formula  space group  case  functional  remark  result  experimental value
triclinic Ga3GeIn4Zn4  P1  -  SevenNet-l3i5 (machine-learned potential)  -  volume 21 Å³/atom  -
tetragonal IrNb8  I4/mmm  (100) face, 14.5 Å film  MS1  -  work function 3.6 eV  -
triclinic Bi3S2Sb3Te7  P1  two-dimensional structure, 2 layers  DFT (LDA)  -  theoretical smallest direct gap 0.586 eV  -
stannite Cu2GeHgS4  I-42m  Ag_Ge, 1 in 5  DFT (r2SCAN)  -  theoretical widest gap near the Fermi level 0.287 eV; theoretical gap between filled and empty levels 0.000 eV  undoped Cu2GeHgS4 (high-temperature orthorhombic, Pmn21): band gap = 1.6 eV
trigonal S6Se2Sn3Ti  P3m1  V_Se^{0} (site 1 of 2), 36-atom cell, from the pure elements  DFT (LDA)  doubtful: it includes the strain energy of another functional's geometry  defect formation energy 1.2 eV  -
monoclinic Mo2Se3Te  C2/m  two-dimensional structure, 1 layer  OFR2  doubtful: it includes the strain energy of another functional's geometry  energy of formation -0.6 eV/atom  -
IrGe4  P3121  Re substituting for Ge (site 2 of 3), 1 in 24  r2SCAN+D3(BJ)  -  substitution energy 2.3 eV  -
triclinic Cl3HMn  P-1  two-dimensional structure, 2 layers  SOGGA  not the ground state  largest spin moment on one atom 4.438 μB  -
cubic F3HNa4  Pm-3m  Ca_Na (next to 4 F and 2 H), 1 in 16  WC  doubtful: it includes the strain energy of another functional's geometry  substitution energy 0.9 eV  -
orthorhombic BiCaCu  Pnma  -  DFT (PBEsol)  -  bulk modulus 55 GPa  -
cubic H6KRuY  F-43m  Ba_K, 1 in 8  optB86b-vdW  doubtful: the moment doesn't fit the electron count, so bands are partly filled on this k-mesh  net spin moment of the cell 0.777 μB; largest spin moment on one atom 0.046 μB  -
rhombohedral IrKSe2  R-3m  -  hybrid DFT (HSE06)  -  theoretical band gap 2.0 eV  -
AlB2-type MgB2  P6/mmm  Sn substituting for Mg, 1 in 24  vdW-DF-cx  doubtful: it includes the strain energy of another functional's geometry  substitution energy 2.1 eV  -
tetragonal InSn2Y2  P4/mbm  (100) face, 11.6 Å film  HISS  -  theoretical band gap 0.0 eV  -
CuTaO3  C2/m  V substituting for Ta (site 1 of 2), 12.5% V  hybrid DFT (HSE06)  -  lattice constant a 9.516 Å; lattice constant b 8.497 Å; lattice constant c 6.871 Å; mean distance from the doped site to its 6 nearest neighbours 1.922 Å; change in volume per atom -1.740 %  -
NbW2ReSe8  Imm2  neutral F interstitial, 24-atom cell, from the pure elements  r2SCAN+D3(BJ)  -  defect formation energy -0.1 eV  -
tetragonal As2BaCrCu  I-4m2  -  PBEsol+DMFT  -  largest lasting moment of a d shell in the paramagnet 3.155 μB; largest instantaneous moment of a d shell 3.513 μB  -
tetragonal AuBaMg2Zn  I4mm  -  DFT (PBEsol)  without LO-TO splitting  top optical phonon 237 cm-1  -
trigonal CNP2Ti4  P-3m1  (11-20) face, 4.7 Å film  DFT (PBEsol)  -  density of states within about 0.2 eV of the Fermi level 0.543 states/eV per atom  -
rhombohedral AlC3Hf2Ta  R3m  C_Al^{0}, 28-atom cell  hybrid DFT (HSE06)  -  density of states within about 0.4 eV of the Fermi level 0.214 states/eV per atom  -
TaMo4S10  Cm  sheet, 2 layers  r2SCAN+D3(BJ)  -  work function 6.0 eV  -
monoclinic Hg3MgSTe3  Cm  -  DFT (r2SCAN)  -  volume 32 Å³/atom  -
benitoite-type BaO9Si4  -  W_Si (4-fold site), 1 in 8  DFT (PBEsol)  -  substitution energy 5.4 eV  -
trigonal HfSe6Sn2  P-31m  two-dimensional structure, 2 layers  HSE06+D3  -  theoretical band gap 1.1 eV  -
ilmenite-type O3TiZn  R-3  (10-11) face, 12.5 Å film  DFT (PBEsol)  -  ionization energy 6.7 eV  -
bcc Ag  -  -  rSCAN  -  volume 17 Å³/atom  Ag (Fm-3m): volume = 17.06 Å³/atom (diffraction)
orthorhombic Al6Fe  Cmcm  Ni_Fe, 1 in 4  DFT (LDA)  -  density of states within about 0.4 eV of the Fermi level 0.398 states/eV per atom  -
orthorhombic FeSiTa  Pnma  (100) face, 12.2 Å film  DFT (LDA)  doubtful: it includes the strain energy of another functional's geometry  surface energy 3.9 J/m2  -
orthorhombic AlCrSe3  Cmc2_1  two-dimensional structure, 2 layers  r2SCAN+rVV10  -  net moment 0.6 μB/atom  -
trigonal AsGa6P5  P31m  (10-10) face, 17.4 Å film  hybrid DFT (HSE06)  -  electron affinity 3.6 eV  -
orthorhombic Ir2LiMg2Zn3  C222  -  DFT (PBEsol)  -  energy of formation -0.3 eV/atom  -
Pd2AgCu3  -  (101) film, about 8 Å thick ({310} on the underlying cubic axes), with Ni for the outermost Cu  DFT (LDA)  -  net moment 0.1 μB/atom  -